Simulation summary

| Compound | Space group | System | Functional | Remark | Result | experiment |
|---|---|---|---|---|---|---|
| AcLaTl<sub>2</sub>Se<sub>4</sub> | P2/m, no. 10 | - | r2SCAN meta-GGA | - | mean atomic volume 33.5 Å³/atom | - |
| trigonal RbK3Na2As2 | No. 156 | - | r2SCAN meta-GGA | - | calculated minimum direct energy gap 0.583 eV | - |
| HfZnGa2 | P4/mmm | - | MACE-MPA-0 (machine-learned potential) | without LO-TO splitting | highest phonon wavenumber at q = 0 (without LO–TO splitting) 191 1/cm | - |
| La<sub>2</sub>AsTe | R-3m, no. 166 | (11-20)-plane biaxial strain: -1% | DFT-LDA | - | calculated band gap 0.00 eV | - |
| NbNi<sub>2</sub> | P6/mmm, no. 191 | - | r2SCAN+rVV10 | - | E<sub>form</sub> -0.10 eV per atom | - |
| MgCdZn2S4 | R3m | - | r2SCAN meta-GGA | - | conduction-band effective mass 0.21 m0 | - |
| Ca<sub>2</sub>GdO<sub>3</sub> | P-3m1, no. 164 | - | SCAN+rVV10 | not the ground state; doubtful: it includes the strain energy of another functional's geometry | E<sub>form</sub> -3.21 eV per atom | - |
| Hf<sub>2</sub>TiN<sub>3</sub> | Immm, no. 71 | - | HISS | - | calculated band gap 0.00 eV | - |
| RbMgSbI<sub>6</sub> | P312, no. 149 | at 2 gigapascals | PET-OMAD-S (machine-learned potential) | - | mean atomic volume 38.6 Å³/atom | - |
| MgVSn | P4/nmm, no. 129 | at 4 gigapascals | DFT (PBEsol) | - | DOS near E<sub>F</sub> (about ±0.2 eV) 0.575 states/eV per atom | - |
| BaTiO<sub>3</sub> | R-3, no. 148 | - | HSE06 hybrid DFT | - | mean atomic volume 14.3 Å³/atom | BaTiO3 (R3m): volume = 12.83 Å³/atom (diffraction) |
| Mo<sub>2</sub>RuNi | I4/mmm, no. 139 | - | PET-OMat-S (machine-learned potential) | - | lowest zone-center optical phonon frequency (negative if imaginary) 155.5 1/cm | - |
| CaNi<sub>2</sub>PtAl<sub>2</sub> | Cmmm, no. 65 | - | MACE-MPA-0 (machine-learned potential) | - | transverse elastic wave velocity in the polycrystal 2.939 km s⁻¹; elastic-constant Debye temperature T<sub>D</sub> 384.2 K | - |
| B<sub>3</sub>PAsSb | Imm2, no. 44 | at 3 gigapascals | vdW-DF | - | mean atomic volume 14.9 Å³/atom | - |
| RuCu<sub>2</sub>Al | Pmmm, no. 47 | - | PET-OMAD-S (machine-learned potential) | - | bulk modulus B 175 GPa | - |
| Ba<sub>10</sub>MgCd | I4/mmm, no. 139 | - | HSE06 hybrid DFT | - | calculated band gap 0.00 eV | - |
| Ca<sub>2</sub>AuBi | Fm-3m, no. 225 | (001)-plane biaxial strain: -0.75% | DFT (PBEsol) | - | lowest zone-center optical phonon frequency (negative if imaginary) 35.33 1/cm | - |
| LaCuSnS<sub>3</sub> | Ama2, no. 40 | - | PET-OMat-S (machine-learned potential) | - | E<sub>form</sub> -1.09 eV per atom | - |
| Ni<sub>7</sub>Cu | Fm-3m, no. 225 | - | PBEsol+SOC | - | net magnetization 0.48 μB/atom | - |
| MgV<sub>2</sub>O<sub>6</sub> | C2/m, no. 12 | - | HSE06 hybrid DFT | - | cell length a 9.934 Å; b-axis length 3.495 Å; length of lattice vector c 6.937 Å; density 3.098 g/cm^3; nearest-neighbor distance averaged over all atoms 1.722 Å; interaxial angle β in the conventional cell 98.56 ° | a = 9.28, b = 3.501, c = 6.731 Å (powder, X-ray diffraction, on the paper's own axes) |
| rhombohedral LaFeO<sub>3</sub> | - | - | DFT (PBEsol) | doubtful | mean atomic volume 11.2 Å³/atom | LaFeO3 (Pnma): volume = 12.14 Å³/atom (275 K, diffraction) |
| Pd3In | R-3m | - | rev-vdW-DF2 | - | DOS near E<sub>F</sub> (about ±0.4 eV) 0.791 states/eV per atom | - |
| Li<sub>2</sub>Ga<sub>2</sub>Se<sub>3</sub>Te | C2, no. 5 | - | DFT (PBEsol) | - | hole effective mass (harmonic mean over directions) 0.402 m0; Voigt–Reuss–Hill shear modulus 15.95 GPa; Hill-averaged Young's modulus 41.67 GPa; Voigt-Reuss-Hill Poisson ratio ν<sub>VRH</sub> 0.306; v<sub>L</sub> (polycrystal) 3.603 km s⁻¹ | - |
| RbKMgH<sub>4</sub> | I4mm, no. 107 | at 20 gigapascals | HSE06 hybrid DFT | - | calculated band gap 4.90 eV | - |